In$_2$GaSb$_3$ (I-4m2, tetragonal) / PET-MAD-S 1.6 (machine-learned potential) / lowest optical-branch frequency at the BZ center (negative for an imaginary mode) 45.98 cm^-1
SnSi$_2$ (I-4m2, tetragonal), ε$_{biax}$ = -1.6% in the (110) plane / DFT-LDA / lowest optical-branch frequency at the BZ center (negative for an imaginary mode) 66.23 cm^-1
ZrBeSi (P6$_3$/mmc, hexagonal) / r2SCAN meta-GGA / lowest optical-branch frequency at the BZ center (negative for an imaginary mode) 183.2 cm^-1
KLiS2 (P63/mmc) / DFT (PBEsol) / lowest optical-branch frequency at the BZ center (negative for an imaginary mode) -77.59 cm^-1
Sn (Cmcm) / PET-OMAD-S (machine-learned potential) / lowest optical-branch frequency at the BZ center (negative for an imaginary mode) 13.64 cm^-1
ZrTiS$_4$ (P-3m1, trigonal), +3% biaxial strain parallel to (0001), zero out-of-plane strain / PBE+D3(BJ) / lowest optical-branch frequency at the BZ center (negative for an imaginary mode) -25.89 cm^-1
TaNbP$_2$ (Imm2, orthorhombic) / PET-OMAD-S (machine-learned potential) / lowest optical-branch frequency at the BZ center (negative for an imaginary mode) 146.2 cm^-1
InAl$_2$AsSb$_2$ (Cm, monoclinic) / DFT (PBEsol) / lowest optical-branch frequency at the BZ center (negative for an imaginary mode) 48.32 cm^-1
Pt$_2$Cd$_3$Sn (R3m, rhombohedral) / PET-MAD-S 1.6 (machine-learned potential) / lowest optical-branch frequency at the BZ center (negative for an imaginary mode) 42.04 cm^-1
RbKH$_2$ (P4/mmm, tetragonal) / PET-OMAD-S (machine-learned potential) / lowest optical-branch frequency at the BZ center (negative for an imaginary mode) 61.37 cm^-1
ZrNbCN (P4/mmm, tetragonal) / DFT (PBEsol) / lowest optical-branch frequency at the BZ center (negative for an imaginary mode) 200.7 cm^-1
Mn$_3$Fe$_3$Sn$_2$ (P-6m2, hexagonal) / MACE-MPA-0 (machine-learned potential) / lowest optical-branch frequency at the BZ center (negative for an imaginary mode) 83.13 cm^-1
LuYAl2O6 (Imm2) / DFT (PBEsol) / lowest optical-branch frequency at the BZ center (negative for an imaginary mode) 71.24 cm^-1 / one-third of the trace of the high-frequency dielectric tensor 4.244 / orientationally averaged refractive index in the long-wavelength limit 2.060
HgZn$_3$S$_4$ (Pm, monoclinic), at a pressure of 4.5 GPa / DFT (PBEsol) / lowest optical-branch frequency at the BZ center (negative for an imaginary mode) 20.60 cm^-1
Li2CdGe (Fm-3m) / DFT (PBE) / lowest optical-branch frequency at the BZ center (negative for an imaginary mode) 108.3 cm^-1
galena (lead sulphide), applied [001]–[110] shear of +3.6% / PET-MAD-S 1.6 (machine-learned potential) / lowest optical-branch frequency at the BZ center (negative for an imaginary mode) 62.66 cm^-1
ThAl$_2$C (R-3m, rhombohedral) / DFT (PBEsol) (remark: doubtful: it relaxed to a cell whose proportions differ from the given one's by over 8%) / lowest optical-branch frequency at the BZ center (negative for an imaginary mode) -260.2 cm^-1
K$_2$Ag$_2$GeSe$_4$ (Fddd, orthorhombic) / DFT (PBE) / lowest optical-branch frequency at the BZ center (negative for an imaginary mode) 23.70 cm^-1
yttrium monoaluminate (R-3c, rhombohedral), applied [0001]–[1-100] shear of +1.12% / DFT (PBEsol) / lowest optical-branch frequency at the BZ center (negative for an imaginary mode) -33.58 cm^-1 / one-third of the trace of the high-frequency dielectric tensor 4.278 / orientationally averaged refractive index in the long-wavelength limit 2.068; vs experimental value: unstrained YAlO3 (Pnma): refractive index 1.95 (single crystal, at 370 nm, Ce-activated); unstrained YAlO3 (orthorhombic distorted perovskite (Pbnm), Pnma): electronic permittivity 3.677 (single crystal, along a, 300 K, spectroscopic ellipsometry)
copper monoxide (P4$_2$/mmc, tetragonal), under uniaxial strain of +2% in the [110] direction / PET-MAD-S 1.6 (machine-learned potential) / lowest optical-branch frequency at the BZ center (negative for an imaginary mode) 169.5 cm^-1
BSbO4 (P3121) / SevenNet-0 (machine-learned potential) / lowest optical-branch frequency at the BZ center (negative for an imaginary mode) 49.88 cm^-1
KMgBi (P4/nmm, tetragonal) / DFT (PBEsol) / lowest optical-branch frequency at the BZ center (negative for an imaginary mode) 54.42 cm^-1
2H-WSe2 (P63/mmc), +3.6% biaxial strain in the (0001) plane, other dimensions held / PBE+D3(BJ) / lowest optical-branch frequency at the BZ center (negative for an imaginary mode) 22.41 cm^-1
sodium lutetium sulfide (R-3m, rhombohedral), applied [1-100]–[11-20] shear of +3.6% / r2SCAN meta-GGA / lowest optical-branch frequency at the BZ center (negative for an imaginary mode) 116.9 cm^-1